triclinic Zn6Se3Te2S in #1 / DFT (r2SCAN) / highest zone-centre vibration of the computed cell 276.7 cm⁻¹ / energy of mixing from Zn2SeTe and Zn2SeS in the P2 structure 12.65 meV/atom
tetragonal Zr2GeSiO8 in #82 / DFT (PBEsol) / formation energy -2.95 eV per atom
Au2In3Sn in R3m, neutral Au vacancy (next to 7 In and 1 Sn), 24-atom cell, from the pure elements / DFT (PBEsol) / formation energy 1.10 eV
rhombohedral BiSbSeTe2 in #160 / rev-vdW-DF2 / lattice constant a 4.280 Å / lattice constant c 30.05 Å / density 6.948 g/cm³ / mean distance to the nearest neighbour 3.039 Å / mean spacing of the layers 10.02 Å
rutile tin(IV) oxide in #136, neutral hydrogen at an interstitial site, supercell of 24 atoms, under oxygen-rich conditions / MACE-MPA-0+D3(BJ) (machine-learned potential) / formation energy 0.05 eV
hexagonal niobium tungsten oxide (NbWO4) in #187, neutral oxygen vacancy (next to 3 W), simulation box of 24 atoms / DFT (r2SCAN) (remark: doubtful) / density of states within about 0.4 eV of the Fermi level 0.340 states/eV per atom
BiSbSTe2 in R3m, sheet, 1 layer / hybrid DFT (HSE06) / calculated smallest direct gap 1.305 eV
monoclinic ThSe2S in #6 / r2SCAN+D3(BJ) / bulk modulus 31 GPa
willemite-II trisilicon tetranitride / PBE+D3(BJ) / calculated widest gap near the Fermi level 3.980 eV / calculated gap between filled and empty levels 3.980 eV [experiment: Si3N4 (cubic spinel, Fd-3m): band gap 4.8 eV (powder, soft X-ray absorption and emission spectroscopy)]
orthorhombic SnSiO4(110) surface in #20, slab thickness = 15.4 Å / MACE-MPA-0+D3(BJ) (machine-learned potential) / surface energy 0.57 J/m²
SnPbSSe in R3m, neutral Sn-on-Pb antisite, 28-atom cell, from the pure elements / DFT (PBEsol) (remark: doubtful) / formation energy 0.18 eV
Pb3Cd2Se5 in C2/m, (010) surface, 9.0 Å film / DFT (PBEsol) / electron affinity 3.77 eV
orthorhombic silicon(IV) selenide in #72 / r2SCAN+D3(BJ) / calculated widest gap near the Fermi level 1.825 eV / calculated gap between filled and empty levels 1.825 eV [experiment: SiSe2 (phase not stated): band gap 2.4 eV]
α-Ga2O3 in R-3c, (0001) surface, 6.7 Å film / PBE0@PBE / calculated band gap 5.63 eV [experiment: bulk Ga2O3 (α, corundum, R-3c): band gap 5.1 eV]
Zr3Ge3N8 in R3, neutral Ge vacancy, 28-atom cell / DFT (PBE) (remark: doubtful) / net spin moment of the cell 4 μB
zinc telluride, (10-10) slab, roughly 11 Å in thickness, outermost Te sites occupied by Se / HSE06@PBE / electron affinity 3.79 eV
rhombohedral aluminium oxide in #160, neutral native aluminum interstitial, supercell of 35 atoms, under aluminum-rich conditions / DFT (PBE) / formation energy 6.13 eV
hexagonal intermetallic Cu3Sn(0001) surface in #194, slab thickness = 4.3 Å / PBE+D3 / calculated band gap 0.00 eV [experiment: bulk Cu3Sn (Cmcm): band gap 0 eV (metallic, no gap)]
zirconium titanate, (001) slab, ~8 Å slab cut parallel to the {001} planes of the tetragonal parent structure / DFT (PBEsol) / calculated smallest direct gap 2.450 eV
rhombohedral SnBiSbTe4 in #166, two-dimensional structure, 2-layer / r2SCAN+rVV10 / electron affinity 4.30 eV
ZnZrO3 in R3c / TASK / calculated band gap 5.52 eV
rhombohedral scandium mercury gallium oxide (ScHgGaO4) in #160, (11-20) slab, slab thickness = 6.7 Å / DFT (PBE) / calculated smallest direct gap 1.800 eV
monoclinic gallium aluminum phosphide (Ga3Al2P5) in #8 / PBE+D3(BJ) / volume 20.5 Å³ per atom
hexagonal intermetallic Cr3Fe3Ir2 in #187, nickel dopant on an iron site, 1 out of 9 / DFT (LDA) / density of states within about 0.4 eV of the Fermi level 1.046 states/eV per atom
Ag2Sb2Te3Se in I4/mmm / DFT (PBEsol) / density of states within about 0.4 eV of the Fermi level 0.392 states/eV per atom
ZnSe, (11-20) film, about 8 Å thick, with Te for the outermost Se / PBE+D3(BJ) / calculated smallest direct gap 2.200 eV
Ba2YCu3O8 in P4/mmm, neutral O vacancy (site 3 of 3), 28-atom cell / DFT (PBE) / density of states within about 0.4 eV of the Fermi level 0.398 states/eV per atom
Cs2ClBr in R-3m / PBEsol+D3(BJ) / calculated widest gap near the Fermi level 4.405 eV / calculated gap between filled and empty levels 4.405 eV
InSc2GaN4 in I-4m2 / PET-OMAD-S (machine-learned potential) / volume 11.2 Å³ per atom
monoclinic Ge2SiN4 in #6, aluminum dopant on a germanium site (site 2 of 4), 1 out of 8 / DFT (PBE) (remark: doubtful) / net spin moment of the cell 0.000 μB / largest spin moment on one atom 0.000 μB
Sb2OS2 in C2/m / PET-OMAD-S+D3(BJ) (machine-learned potential) / volume 19.7 Å³ per atom [experiment: Sb2OS2 (P-1): volume 22.01 Å³/atom (diffraction)]
orthorhombic magnesium gallium antimonide (Mg6GaSb) in #25, neutral antimony vacancy, 32 atoms per supercell, pure elements as reference / PET-MAD-S 1.6 (machine-learned potential) / formation energy 1.34 eV